Calculated properties

According to Boltzmann equation in r²SCAN, orthorhombic LuBiS3 in Pnma, No. 62 (temperature: 300) has a directionally averaged lattice contribution to the thermal conductivity at 300 K (DFT, r2SCAN) of 1.58 W/m-K, a lowest directional κL at 300 K (r2SCAN, phonon BTE) of 0.89 W/m-K, a ratio of maximum to minimum directional lattice thermal conductivity at 300 K from the Boltzmann transport equation with the r2SCAN functional of 2.82, an average relative linewidth ⟨Γ/ω⟩ at 300 K from the r2SCAN phonon Boltzmann equation of 3.06 % and an off-diagonal fraction κOD/κL at 300 K (BTE, r2SCAN) of 14.24 %.

At the Boltzmann equation in r²SCAN level, orthorhombic CaNb2O4 in Pbcn, No. 60 (temperature: 300) shows a directionally averaged lattice contribution to the thermal conductivity at 300 K (DFT, r2SCAN) of 15.12 W/m-K, a lowest directional κL at 300 K (r2SCAN, phonon BTE) of 4.49 W/m-K, a ratio of maximum to minimum directional lattice thermal conductivity at 300 K from the Boltzmann transport equation with the r2SCAN functional of 4.90, an average relative linewidth ⟨Γ/ω⟩ at 300 K from the r2SCAN phonon Boltzmann equation of 0.66 % and an off-diagonal fraction κOD/κL at 300 K (BTE, r2SCAN) of 2.25 %.

According to Boltzmann equation in r²SCAN, BeTe in F-43m (temperature: 300) has a directionally averaged lattice contribution to the thermal conductivity at 300 K (DFT, r2SCAN) of 77.8 W/m-K, a lowest directional κL at 300 K (r2SCAN, phonon BTE) of 77.82 W/m-K, a ratio of maximum to minimum directional lattice thermal conductivity at 300 K from the Boltzmann transport equation with the r2SCAN functional of 1.00, an average relative linewidth ⟨Γ/ω⟩ at 300 K from the r2SCAN phonon Boltzmann equation of 0.23 % and an off-diagonal fraction κOD/κL at 300 K (BTE, r2SCAN) of 0.23 %.

According to Boltzmann equation in r²SCAN, trigonal Ba4Nb2O9 in P321, No. 150 (temperature: 300) has a directionally averaged lattice contribution to the thermal conductivity at 300 K (DFT, r2SCAN) of 1.5 W/m-K, a lowest directional κL at 300 K (r2SCAN, phonon BTE) of 1.41 W/m-K, a ratio of maximum to minimum directional lattice thermal conductivity at 300 K from the Boltzmann transport equation with the r2SCAN functional of 1.12, an average relative linewidth ⟨Γ/ω⟩ at 300 K from the r2SCAN phonon Boltzmann equation of 4.35 % and an off-diagonal fraction κOD/κL at 300 K (BTE, r2SCAN) of 30.56 %.

Experimentally, CuInS2 (I-42d) has a thermal conductivity of 0.037 W/(cm K) (chalcopyrite). At the Boltzmann equation in r²SCAN level, chalcopyrite CuInS2 (temperature: 300) shows a directionally averaged lattice contribution to the thermal conductivity at 300 K (DFT, r2SCAN) of 9.19 W/m-K, a lowest directional κL at 300 K (r2SCAN, phonon BTE) of 8.97 W/m-K, a ratio of maximum to minimum directional lattice thermal conductivity at 300 K from the Boltzmann transport equation with the r2SCAN functional of 1.08, an average relative linewidth ⟨Γ/ω⟩ at 300 K from the r2SCAN phonon Boltzmann equation of 1.83 % and an off-diagonal fraction κOD/κL at 300 K (BTE, r2SCAN) of 1.48 %.

According to Boltzmann equation in r²SCAN, Cu2InAlS4 in I-42m (temperature: 300) has a directionally averaged lattice contribution to the thermal conductivity at 300 K (DFT, r2SCAN) of 6.83 W/m-K, a lowest directional κL at 300 K (r2SCAN, phonon BTE) of 6.09 W/m-K, a ratio of maximum to minimum directional lattice thermal conductivity at 300 K from the Boltzmann transport equation with the r2SCAN functional of 1.18, a r2SCAN average phonon linewidth-to-frequency ratio at 300 K of 2.9 % and an off-diagonal fraction κOD/κL at 300 K (BTE, r2SCAN) of 1.68 %.

According to Boltzmann equation in r²SCAN, triclinic Cu2ZnSnTe3Se in P1, No. 1 (temperature: 300) has a directionally averaged lattice contribution to the thermal conductivity at 300 K (DFT, r2SCAN) of 7.24 W/m-K, a lowest directional κL at 300 K (r2SCAN, phonon BTE) of 6.76 W/m-K, a ratio of maximum to minimum directional lattice thermal conductivity at 300 K from the Boltzmann transport equation with the r2SCAN functional of 1.11, an average relative linewidth ⟨Γ/ω⟩ at 300 K from the r2SCAN phonon Boltzmann equation of 1.54 % and an off-diagonal fraction κOD/κL at 300 K (BTE, r2SCAN) of 1.19 %.

Experimentally, ZnGa2O4 (Fd-3m) has a thermal conductivity of 22.1 W/(m K) (single crystal, 295 K, laser flash diffusivity). According to Boltzmann equation in r²SCAN, ZnGa2O4 spinel (temperature: 300) has a directionally averaged lattice contribution to the thermal conductivity at 300 K (DFT, r2SCAN) of 23.8 W/m-K, a lowest directional κL at 300 K (r2SCAN, phonon BTE) of 23.80 W/m-K, a ratio of maximum to minimum directional lattice thermal conductivity at 300 K from the Boltzmann transport equation with the r2SCAN functional of 1.00, an average relative linewidth ⟨Γ/ω⟩ at 300 K from the r2SCAN phonon Boltzmann equation of 1.54 % and an off-diagonal fraction κOD/κL at 300 K (BTE, r2SCAN) of 3.28 %.

At the Boltzmann equation in r²SCAN level, orthorhombic MgZn3O4 in Pmn2_1, No. 31 (temperature: 300) shows a directionally averaged lattice contribution to the thermal conductivity at 300 K (DFT, r2SCAN) of 27.56 W/m-K, a lowest directional κL at 300 K (r2SCAN, phonon BTE) of 26.12 W/m-K, a ratio of maximum to minimum directional lattice thermal conductivity at 300 K from the Boltzmann transport equation with the r2SCAN functional of 1.16, an average relative linewidth ⟨Γ/ω⟩ at 300 K from the r2SCAN phonon Boltzmann equation of 1.02 % and an off-diagonal fraction κOD/κL at 300 K (BTE, r2SCAN) of 1.00 %.

According to Boltzmann equation in r²SCAN, trigonal Mg3Se2S in P-3m1, No. 164 (temperature: 300) has a directionally averaged lattice contribution to the thermal conductivity at 300 K (DFT, r2SCAN) of 4.88 W/m-K, a lowest directional κL at 300 K (r2SCAN, phonon BTE) of 4.66 W/m-K, a ratio of maximum to minimum directional lattice thermal conductivity at 300 K from the Boltzmann transport equation with the r2SCAN functional of 1.07, an average relative linewidth ⟨Γ/ω⟩ at 300 K from the r2SCAN phonon Boltzmann equation of 2.56 % and an off-diagonal fraction κOD/κL at 300 K (BTE, r2SCAN) of 5.06 %.

According to Boltzmann equation in r²SCAN, orthorhombic Mg4TiN4 in Cmcm, No. 63 (temperature: 300) has a directionally averaged lattice contribution to the thermal conductivity at 300 K (DFT, r2SCAN) of 13.99 W/m-K, a lowest directional κL at 300 K (r2SCAN, phonon BTE) of 12.27 W/m-K, a ratio of maximum to minimum directional lattice thermal conductivity at 300 K from the Boltzmann transport equation with the r2SCAN functional of 1.25, an average relative linewidth ⟨Γ/ω⟩ at 300 K from the r2SCAN phonon Boltzmann equation of 1.58 % and an off-diagonal fraction κOD/κL at 300 K (BTE, r2SCAN) of 4.35 %.

According to Boltzmann equation in r²SCAN, tetragonal LaInO in P4/nmm, No. 129 (temperature: 300) (remark: without scattering by electrons; metallic, and in good metals electrons carry most of the heat; the lattice part leaves out scattering by electrons, so may be too high) has a directionally averaged lattice contribution to the thermal conductivity at 300 K (DFT, r2SCAN) of 2.29 W/m-K, a lowest directional κL at 300 K (r2SCAN, phonon BTE) of 0.99 W/m-K and a ratio of maximum to minimum directional lattice thermal conductivity at 300 K from the Boltzmann transport equation with the r2SCAN functional of 2.96.

At the Boltzmann equation in r²SCAN level, monoclinic La3GaTe2 in C2/m, No. 12 (temperature: 300) (remark: without scattering by electrons; metallic, and in good metals electrons carry most of the heat; the lattice part leaves out scattering by electrons, so may be too high) shows a directionally averaged lattice contribution to the thermal conductivity at 300 K (DFT, r2SCAN) of 9.65 W/m-K, a lowest directional κL at 300 K (r2SCAN, phonon BTE) of 8.97 W/m-K and a ratio of maximum to minimum directional lattice thermal conductivity at 300 K from the Boltzmann transport equation with the r2SCAN functional of 1.16.

According to Boltzmann equation in r²SCAN, Hf3SnO8 in P1 (temperature: 300) has a directionally averaged lattice contribution to the thermal conductivity at 300 K (DFT, r2SCAN) of 6.86 W/m-K, a lowest directional κL at 300 K (r2SCAN, phonon BTE) of 5.98 W/m-K, a ratio of maximum to minimum directional lattice thermal conductivity at 300 K from the Boltzmann transport equation with the r2SCAN functional of 1.24, an average relative linewidth ⟨Γ/ω⟩ at 300 K from the r2SCAN phonon Boltzmann equation of 1.70 % and an off-diagonal fraction κOD/κL at 300 K (BTE, r2SCAN) of 5.00 %.

At the Boltzmann equation in r²SCAN level, rhombohedral Mg3MoO6 in R-3, No. 148 (temperature: 300) shows a directionally averaged lattice contribution to the thermal conductivity at 300 K (DFT, r2SCAN) of 3.24 W/m-K, a lowest directional κL at 300 K (r2SCAN, phonon BTE) of 3.04 W/m-K, a ratio of maximum to minimum directional lattice thermal conductivity at 300 K from the Boltzmann transport equation with the r2SCAN functional of 1.10, a r2SCAN average phonon linewidth-to-frequency ratio at 300 K of 4.7 % and an off-diagonal fraction κOD/κL at 300 K (BTE, r2SCAN) of 27.79 %.

According to Boltzmann equation in r²SCAN, monoclinic Y2MnFeO6 in P2_1/c, No. 14 (temperature: 300) (remark: without scattering by spins) has a directionally averaged lattice contribution to the thermal conductivity at 300 K (DFT, r2SCAN) of 5.43 W/m-K, a lowest directional κL at 300 K (r2SCAN, phonon BTE) of 4.94 W/m-K and a ratio of maximum to minimum directional lattice thermal conductivity at 300 K from the Boltzmann transport equation with the r2SCAN functional of 1.16.

According to Boltzmann equation in r²SCAN, orthorhombic PbY2Te4 in Pnma, No. 62 (temperature: 300) has a directionally averaged lattice contribution to the thermal conductivity at 300 K (DFT, r2SCAN) of 0.80 W/m-K, a lowest directional κL at 300 K (r2SCAN, phonon BTE) of 0.58 W/m-K, a ratio of maximum to minimum directional lattice thermal conductivity at 300 K from the Boltzmann transport equation with the r2SCAN functional of 1.84, an average relative linewidth ⟨Γ/ω⟩ at 300 K from the r2SCAN phonon Boltzmann equation of 3.12 % and an off-diagonal fraction κOD/κL at 300 K (BTE, r2SCAN) of 18.10 %.

According to Boltzmann equation in r²SCAN, ScGaO3 in Pnma (temperature: 300) has a directionally averaged lattice contribution to the thermal conductivity at 300 K (DFT, r2SCAN) of 4.99 W/m-K, a lowest directional κL at 300 K (r2SCAN, phonon BTE) of 4.70 W/m-K, a ratio of maximum to minimum directional lattice thermal conductivity at 300 K from the Boltzmann transport equation with the r2SCAN functional of 1.17, an average relative linewidth ⟨Γ/ω⟩ at 300 K from the r2SCAN phonon Boltzmann equation of 3.16 % and an off-diagonal fraction κOD/κL at 300 K (BTE, r2SCAN) of 17.02 %.

According to Boltzmann equation in r²SCAN, ScB3O6 in Ibam (temperature: 300) has a directionally averaged lattice contribution to the thermal conductivity at 300 K (DFT, r2SCAN) of 7.03 W/m-K, a lowest directional κL at 300 K (r2SCAN, phonon BTE) of 5.65 W/m-K, a ratio of maximum to minimum directional lattice thermal conductivity at 300 K from the Boltzmann transport equation with the r2SCAN functional of 1.69, an average relative linewidth ⟨Γ/ω⟩ at 300 K from the r2SCAN phonon Boltzmann equation of 2.00 % and an off-diagonal fraction κOD/κL at 300 K (BTE, r2SCAN) of 8.00 %.

According to Boltzmann equation in r²SCAN, monoclinic ZrSnO4 in P2/c, No. 13 (temperature: 300) has a directionally averaged lattice contribution to the thermal conductivity at 300 K (DFT, r2SCAN) of 12.4 W/m-K, a lowest directional κL at 300 K (r2SCAN, phonon BTE) of 10.00 W/m-K, a ratio of maximum to minimum directional lattice thermal conductivity at 300 K from the Boltzmann transport equation with the r2SCAN functional of 1.41, an average relative linewidth ⟨Γ/ω⟩ at 300 K from the r2SCAN phonon Boltzmann equation of 1.35 % and an off-diagonal fraction κOD/κL at 300 K (BTE, r2SCAN) of 3.08 %.

At the Boltzmann equation in r²SCAN level, TiMoN2 in P63/mmc (temperature: 300) (remark: without scattering by electrons; metallic, and in good metals electrons carry most of the heat; the lattice part leaves out scattering by electrons, so may be too high) shows a directionally averaged lattice contribution to the thermal conductivity at 300 K (DFT, r2SCAN) of 45.9 W/m-K, a lowest directional κL at 300 K (r2SCAN, phonon BTE) of 33.77 W/m-K and a ratio of maximum to minimum directional lattice thermal conductivity at 300 K from the Boltzmann transport equation with the r2SCAN functional of 1.54.

At the Boltzmann equation in r²SCAN level, tetragonal CuHg2AlS4 in I-42m, No. 121 (temperature: 300) shows a directionally averaged lattice contribution to the thermal conductivity at 300 K (DFT, r2SCAN) of 0.868 W/m-K, a lowest directional κL at 300 K (r2SCAN, phonon BTE) of 0.59 W/m-K, a ratio of maximum to minimum directional lattice thermal conductivity at 300 K from the Boltzmann transport equation with the r2SCAN functional of 1.70, an average relative linewidth ⟨Γ/ω⟩ at 300 K from the r2SCAN phonon Boltzmann equation of 6.23 % and an off-diagonal fraction κOD/κL at 300 K (BTE, r2SCAN) of 16.07 %.

According to Boltzmann equation in r²SCAN, MgZn2BeO4 in Pmn21 (temperature: 300) has a directionally averaged lattice contribution to the thermal conductivity at 300 K (DFT, r2SCAN) of 21.5 W/m-K, a lowest directional κL at 300 K (r2SCAN, phonon BTE) of 18.95 W/m-K, a ratio of maximum to minimum directional lattice thermal conductivity at 300 K from the Boltzmann transport equation with the r2SCAN functional of 1.24, an average relative linewidth ⟨Γ/ω⟩ at 300 K from the r2SCAN phonon Boltzmann equation of 0.80 % and an off-diagonal fraction κOD/κL at 300 K (BTE, r2SCAN) of 1.00 %.

According to Boltzmann equation in r²SCAN, wurtzite CdO (temperature: 300) has a directionally averaged lattice contribution to the thermal conductivity at 300 K (DFT, r2SCAN) of 13.83 W/m-K, a lowest directional κL at 300 K (r2SCAN, phonon BTE) of 12.00 W/m-K, a ratio of maximum to minimum directional lattice thermal conductivity at 300 K from the Boltzmann transport equation with the r2SCAN functional of 1.46, an average relative linewidth ⟨Γ/ω⟩ at 300 K from the r2SCAN phonon Boltzmann equation of 1.44 % and an off-diagonal fraction κOD/κL at 300 K (BTE, r2SCAN) of 0.59 %.